## trigonal ordered GaTe₀.₂₅Se₀.₇₅ (space group P3m1)
HSE06@PBE results
computed lowest direct bandgap: 1.101 eV

## monoclinic SnGeO₃ (space group C2/m), (001) plane strained biaxially by -0.75%
r2SCAN+rVV10 results
reciprocal of the direction-averaged inverse hole effective mass: 0.378 m_e
energy relative to the unstrained structure: 0.876 meV per atom
⟨σ_∥⟩ (tension positive): -1.219 GPa

## trigonal GeSi₅C₆ (space group P3m1)
optB86b-vdW results
reciprocal of the direction-averaged inverse hole effective mass: 0.615 m_e

## body-centered cubic niobium
GGA-PBEsol results
density of states within about 0.2 eV of the Fermi energy: 1.445 states/eV per atom
Fermi velocity averaged over the Fermi surface: 5.853 10⁵ m/s

## tetragonal ordered InP₀.₅As₀.₅ (space group P4̄m2), (110) plane strained biaxially by -1%
PET-OMAD-S (machine-learned potential) results
volume: 26.5 Å³/atom

## trigonal WReS₃Se (space group P3m1)
r²SCAN results
magnetic moment per atom: 0.13 μB per atom

## monoclinic Sb₂S₃ (antimony sulfide) (space group C2/m), (001) plane strained biaxially by +3%
PBE+D3(BJ) results
minimum optical phonon frequency ω_min at the Γ point (imaginary modes negative): 32.31 cm-1

## tetragonal PtGeSeTe (space group P4/mmm)
r²SCAN results
lattice parameter a: 3.905 Å
unit-cell edge length c: 5.591 Å
crystallographic density D_x: 9.236 g/cc
mean distance to the closest neighbouring atom: 2.761 Å

## AlTaO4 (space group C2/m), P-1 order with 65% unlike pairs
GGA-PBE results
crystallographic density D_x: 5.873 g/cc
mean distance to the closest neighbouring atom: 1.789 Å
lattice parameter a: 10.69 Å
b-axis length: 8.517 Å
unit-cell edge length c: 7.882 Å
lattice angle β of the conventional cell: 121.0 deg
lab value: AlTaO4 (alumotantite, Pbcn): density = 7.47 g/cm³; AlTaO4 (C2/m): a = 12.135, b = 3.776, c = 6.449 Å (database entry for the structure in Z. Anorg. Allg. Chem. 596, on the paper's own axes)

## L12 lanthanum tristannide (space group Pm3̄m)
PBE+D3 results
remark: doubtful
density of states within about 0.2 eV of the Fermi energy: 0.590 states/eV per atom
Fermi velocity averaged over the Fermi surface: 5.639 10⁵ m/s

## monoclinic NbMo₅N₆ (space group C2/m)
vdW-DF results
density of states within about 0.4 eV of the Fermi energy: 0.452 states/eV per atom

## trigonal NiCuAl₃ (space group P3̄m1)
GGA-PBEsol results
density of states within about 0.2 eV of the Fermi energy: 0.190 states/eV per atom

## cubic Laves phase lanthanum dialuminide (space group Fd3̄m)
GGA-PBEsol results
formation enthalpy: -0.51 eV/atom
lab value: formation enthalpy = -151 kJ/mol (cubic, 298 K)

## tetragonal CaF₂ (calcium fluoride) (space group P4₂/mnm)
PBE0@PBE results
computed lowest direct bandgap: 9.813 eV
lab value: CaF2 (fluorite, Fm-3m): smallest direct gap = 11.7 eV (single crystal, Γ15-Γ1 interband transition, above exciton peak, reflection spectra)

## Fe3Rh2Ge (space group Fd-3m)
GGA-PBE results
magnetic moment per atom: 1.67 μB per atom

## cubic RuCu₂ (space group Fm3̄m)
WC results
volume: 15.1 Å³/atom